Formula, Symmetry, System, experiment, Method, Remark, Result
TiNbAlC, #164, "C(i)⁰, supercell size: 32 atoms", -, PBE, -, greatest distance moved by any host atom 0.189 Å
CrMoCN, P3m1, "(11-20) surface, 5.6 Å film", -, vdW-DF-cx, doubtful: it includes the strain energy of another functional's geometry, surface energy γ 3.0 J/m2
(110) zincblende aluminum phosphide surface, #216, 13.5 Å thick film, -, PBE, -, conduction band minimum below the vacuum level 4.6 eV
orthorhombic platinum silicide, -, -, -, rev-vdW-DF2, -, density of states within about 0.4 eV of the Fermi energy 0.251 states/eV per atom
(101) BaCo2As2 surface, #139, 3.7 Å thick film, -, WC, -, electron work function 4.0 eV
ZrMoN2, P-6m2, "(11-20) surface, 8.9 Å film", -, PBEsol, -, mean nearest-neighbour distance 2.100 Å; distance between the top and bottom atomic planes of the slab 7.587 Å; separation of the closest pair of atoms 2.022 Å
Sr2Zr2Ir4Ga, #12, -, -, PET-OMat-S (machine-learned potential), -, bulk modulus K 104 GPa
hcp Ru, P63/mmc, "(0001) surface, 8.6 Å film", -, PBEsol+SOC, doubtful: it includes the strain energy of another functional's geometry, surface energy γ 3.1 J/m2
Zr3TiLi4, #107, -, -, PET-OMat-S (machine-learned potential), -, G_VRH 16.69 GPa; VRH Young's modulus 41.73 GPa; maximum zone-centre phonon frequency ω_max of the modelled cell 338.0 1/cm; mixing enthalpy with respect to P4/nmm ZrLi and P4/nmm TiLi 11.80 meV per atom; Hill-averaged Poisson ratio 0.250; longitudinal sound speed in the polycrystalline material 3.820 km/s
Mg2Cu, Fddd, -, formation enthalpy = -28.65 kJ/mol (calorimetry), PET-MAD-S 1.6 (machine-learned potential), -, formation energy -0.1 eV/atom
LaAu, #63, -, -, r2SCAN, -, density of states within about 0.4 eV of the Fermi energy 0.749 states/eV per atom
Pb3SnO4, Pmm2, -, -, LDA, -, computed energy band gap 0.7 eV
La2ScS3, #71, -, -, AM05, doubtful: it includes the strain energy of another functional's geometry, formation energy -2.0 eV/atom
Sn3Si5Ge8, #25, "Sb(Si) (site 3 of 4), 1 out of 10", -, PET-OMat-S (machine-learned potential), -, substitution energy 0.4 eV
In2AlP2As, #156, "Si(As), 1 out of 4", -, PBEsol, "doubtful: the moment doesn't fit the electron count, so bands are partly filled on this k-mesh", total magnetization of the cell 0.554 μB; maximum atom-resolved spin moment 0.073 μB
(100) FeB-type titanium monosilicide surface, #62, 9.7 Å thick film, -, PBEsol, -, mean nearest-neighbour distance 2.445 Å; distance between the top and bottom atomic planes of the slab 8.088 Å; separation of the closest pair of atoms 2.372 Å
Al3InP2As2, #1, -, -, r2SCAN, -, m_e* 0.35 m_e
(110) Heusler TiFe2Sn surface, -, 8.4 Å thick film, -, SevenNet-0 (machine-learned potential), -, surface energy γ 1.5 J/m2
WGeSi, Cmcm, -, -, PBE, without LO-TO splitting, highest-frequency Γ mode without LO–TO splitting 366 1/cm
Na2ClBr, #166, -, -, MS2, doubtful: it includes the strain energy of another functional's geometry, formation energy -1.8 eV/atom
(11-20) MgZnO2 surface, #156, 9.9 Å thick film, -, LDA, -, conduction band minimum below the vacuum level 4.1 eV
(110) rocksalt barium sulfide surface, -, 13.3 Å thick film, "BaS (cubic, Fm-3m): ionisation energy = 4.9 eV (298 K, photoelectric threshold)", WC, -, ionization energy 3.8 eV
(111) fcc platinum surface, -, 9.2 Å thick film, -, PBE, -, mean nearest-neighbour distance 2.798 Å; distance between the top and bottom atomic planes of the slab 6.886 Å; separation of the closest pair of atoms 2.791 Å
TaSn2Se6, #164, "Sb(Sn), 1 out of 8", -, PBE+D3(BJ), -, a 3.710 Å; length of lattice vector c 18.24 Å; average distance from the dopant site to its 6 nearest neighbors 2.739 Å; per-atom volume change ΔV/V_0 0.237 %